Simulation summary

Crystal, Space group, Case, lab value, Theory, Remark, Result
rutile RuO2, -, "P replacing Ru (PRu), 25% P substitution", -, r²SCAN, -, lattice constant a 4.610 Å; c lattice constant 2.858 Å; average distance from the dopant site to its 6 nearest neighbors 1.823 Å
ordered Ba0.5Ca1.5Ge(0 1 0) surface, No. 26, thickness t = 9.0 Å, -, PET-OMAD-S (machine-learned potential), -, surface energy σ 0.6 J m-2
MnHf, No. 227, "Ti replacing Hf (TiHf), 1 of 12 replaced", -, r²SCAN, "doubtful: the cells may be in different spin or electronic states, so their differences needn't come from the stated change", DOS near EF (about ±0.4 eV) 0.860 states/eV per atom; net μ_spin per cell 4.351 Bohr magnetons
Ti3VC2N2, Cm, "neutral N vacancy (next to 5 Ti and 1 V), 32-atom cell", -, r²SCAN, -, average outward relaxation of the first-neighbor shell around the defect 0.087 Å; max. displacement of host atoms 0.098 Å
Bi2PtSr6, No. 189, "neutral Sr on the Bi site (SrBi), supercell of 27 atoms", -, r2SCAN+SOC, -, DOS near EF (about ±0.4 eV) 0.639 states/eV per atom
GaTa4Se4S4, No. 216, -, -, PBEsol, -, E_form -0.9 eV atom⁻¹
ordered Hf0.5Ti0.5O2, No. 109, -, "Hf0.5Ti0.5O2 (columbite-type (alpha-PbO2), disordered cations, Pbcn): bulk modulus 147 GPa (ceramic, 300 K, high-pressure x-ray diffraction)", vdW-DF-cx, -, B0 223 GPa
LaTa2N4, Cmcm, -, -, r²SCAN, -, lattice constant a 3.194 Å; unit-cell edge length b 10.32 Å; c lattice constant 10.56 Å
MoSSe, No. 156, -, "MoSSe (Janus 1H monolayer, P3m1): optical gap 1.75 eV (monolayer, 77 K, photoluminescence)", DD-RSH-CAM, -, calculated max. energy gap near EF 1.068 eV; calculated highest occupied to lowest unoccupied eigenvalue gap 1.068 eV
BaLa2Co, P-3m1, -, -, PBEsol, -, B0 22 GPa
MgCa4Sr, -, "film with its surfaces parallel to the (110) planes, ≈8-Å-thick layer with the outermost Ca substituted by Ba, indices in the ordered crystal's lattice basis", -, AM05, -, DOS near EF (about ±0.2 eV) 1.376 states/eV per atom
MgBi4O8, P1, "As substituting for Bi (site 3 of 4), 1 in 8", -, r2SCAN0, doubtful, calculated max. energy gap near EF 3.233 eV
ordered Hg0.75Zn0.25Te(1 0 0) surface, No. 121, thickness t = 16.0 Å, -, GAM, -, VBM depth below vacuum 5.0 eV
In4Ni2Sc3, No. 174, "Pb replacing In (PbIn) (11-fold site), 1 of 12 replaced", -, r²SCAN, -, lattice constant a 7.533 Å; c lattice constant 3.546 Å; average distance from the dopant site to its 11 nearest neighbors 3.163 Å; relative change in mean atomic volume 0.933 %
ScLaO3(11-20) surface, No. 187, thickness t = 17.8 Å, -, MACE-MPA-0 (machine-learned potential), -, surface energy σ 1.7 J m-2
NbTiSi, No. 157, "Mo replacing Ti (MoTi), 1 of 9 replaced", -, PET-OMat-S (machine-learned potential), -, ΔE_sub 0.7 eV